Computed values

intermetallic MoIr7 (P-6m2) (with the lattice vectors of MoCo7) was studied in r²SCAN, where its Hill-averaged shear modulus G_H equals 388.2 GPa, its Young's modulus (Voigt–Reuss–Hill average) equals 1040 GPa, its C11 equals 1746 GPa, its C12 equals 773.8 GPa, its C13 equals 722.7 GPa and its C33 equals 1779 GPa. Within SevenNet-0 (machine-learned potential), intermetallic NbIr2Co (Ama2) (with the lattice vectors of WIr2Co) is found to have a Hill-averaged shear modulus G_H of 60.55 GPa, a Young's modulus (Voigt–Reuss–Hill average) of 170.8 GPa, a Poisson's ratio (Voigt–Reuss–Hill average) of 0.410, an isotropic aggregate V_P of 4.987 km s⁻¹, a transverse sound velocity v_t of the polycrystalline aggregate of 1.945 km s⁻¹ and an elastic-constant Debye temperature T_D of 272.9 K. Within r²SCAN, intermetallic LaAu4Pb3 (P4/mmm) is found to have a Hill-averaged shear modulus G_H of 13.54 GPa, a Young's modulus (Voigt–Reuss–Hill average) of 37.93 GPa, a C11 of 128.8 GPa, a C12 of 44.89 GPa, a C13 of 34.09 GPa and a C33 of 95.00 GPa. Within rev-vdW-DF2, SnSb4Se7 (P-3m1) is found to have a Hill-averaged shear modulus G_H of 25.13 GPa, a Young's modulus (Voigt–Reuss–Hill average) of 62.38 GPa, a C11 of 88.43 GPa, a C12 of 24.24 GPa, a C13 of 25.80 GPa and a C33 of 47.49 GPa. Within PET-OMAD-S+D3(BJ) (machine-learned potential), ordered Ga0.5Al0.5Te (P-6m2) is found to have a Hill-averaged shear modulus G_H of 17.96 GPa, a Young's modulus (Voigt–Reuss–Hill average) of 46.14 GPa, a C11 of 76.81 GPa, a C12 of 24.59 GPa, a C13 of 16.78 GPa and a C33 of 56.61 GPa. Ga7AlAs2Sb6 (R3m) was studied in PET-MAD-S 1.6 (machine-learned potential), where its Hill-averaged shear modulus G_H equals 31.76 GPa, its Young's modulus (Voigt–Reuss–Hill average) equals 79.31 GPa, its C11 equals 98.98 GPa, its C12 equals 31.85 GPa, its C13 equals 25.22 GPa and its C33 equals 111.0 GPa. Within SevenNet-l3i5 (machine-learned potential), titanium selenide (Ti5Se4) (I4/m) is found to have a Hill-averaged shear modulus G_H of 34.18 GPa, a Young's modulus (Voigt–Reuss–Hill average) of 89.96 GPa, a C11 of 114.0 GPa, a C12 of 75.40 GPa, a C13 of 55.47 GPa and a C33 of 133.0 GPa. Within MACE-MPA-0 (machine-learned potential), intermetallic CoPt5Zn4 (P4/mmm) is found to have a Hill-averaged shear modulus G_H of 72.61 GPa, a Young's modulus (Voigt–Reuss–Hill average) of 193.0 GPa, a C11 of 310.0 GPa, a C12 of 103.1 GPa, a C13 of 154.9 GPa and a C33 of 248.2 GPa. Co2ZnSn4 (R-3m) was studied in PET-OMat-S (machine-learned potential), where its Hill-averaged shear modulus G_H equals 32.65 GPa, its Young's modulus (Voigt–Reuss–Hill average) equals 86.74 GPa, its C11 equals 125.7 GPa, its C12 equals 61.87 GPa, its C13 equals 58.80 GPa and its C33 equals 148.7 GPa. Within PET-MAD-S 1.6 (machine-learned potential), Y2AuZn (Fm-3m) is found to have a Hill-averaged shear modulus G_H of 30.35 GPa, a Young's modulus (Voigt–Reuss–Hill average) of 80.13 GPa, a C11 of 105.1 GPa, a C12 of 58.83 GPa, a C44 of 36.38 GPa and a Poisson's ratio (Voigt–Reuss–Hill average) of 0.320. V2Ni (I4/mcm) was studied in PET-OMat-S (machine-learned potential), where its Hill-averaged shear modulus G_H equals 68.84 GPa, its Young's modulus (Voigt–Reuss–Hill average) equals 184.5 GPa, its C11 equals 274.1 GPa, its C12 equals 167.4 GPa, its C13 equals 123.6 GPa and its C33 equals 356.2 GPa. Within MACE-MPA-0 (machine-learned potential), intermetallic Sc6PtAl2 (P-62m) is found to have a Hill-averaged shear modulus G_H of 29.63 GPa, a Young's modulus (Voigt–Reuss–Hill average) of 77.03 GPa, a C11 of 100.7 GPa, a C12 of 45.43 GPa, a C13 of 50.02 GPa and a C33 of 86.07 GPa. CsInBiH (P3m1) was studied in MACE-MPA-0 (machine-learned potential), where its Hill-averaged shear modulus G_H equals 10.75 GPa, its Young's modulus (Voigt–Reuss–Hill average) equals 27.66 GPa, its C11 equals 43.47 GPa, its C12 equals 17.58 GPa, its C13 equals 15.16 GPa and its C33 equals 22.99 GPa. Experimentally, CO2 (Pa-3) has a Poisson's ratio of 0.26 (80 K). Experimentally, CO2 (solid, Pa-3) has a Young's modulus of 13.12 GPa (80 K). CO2 (Cmce) was studied in r2SCAN+rVV10, where its Hill-averaged shear modulus G_H equals 5.83 GPa, its Young's modulus (Voigt–Reuss–Hill average) equals 14.96 GPa and its Poisson's ratio (Voigt–Reuss–Hill average) equals 0.284. Within r²SCAN, lutetium vanadium nitride (LuVN2) (P63/mmc) (with the lattice vectors of LuNbN2) is found to have a Hill-averaged shear modulus G_H of 120.8 GPa, a Young's modulus (Voigt–Reuss–Hill average) of 288.9 GPa, a C11 of 320.9 GPa, a C12 of 93.35 GPa, a C13 of 38.49 GPa and a C33 of 446.6 GPa. magnesium vanadium oxide (Mg2VO3) (P-3m1) was studied in PET-OMat-S (machine-learned potential) (remark: doubtful: it relaxed to a cell whose proportions differ from the given one's by over 8%), where its Hill-averaged shear modulus G_H equals 98.85 GPa, its Young's modulus (Voigt–Reuss–Hill average) equals 242.3 GPa, its C11 equals 281.6 GPa, its C12 equals 81.33 GPa, its C13 equals 83.48 GPa and its C33 equals 264.2 GPa.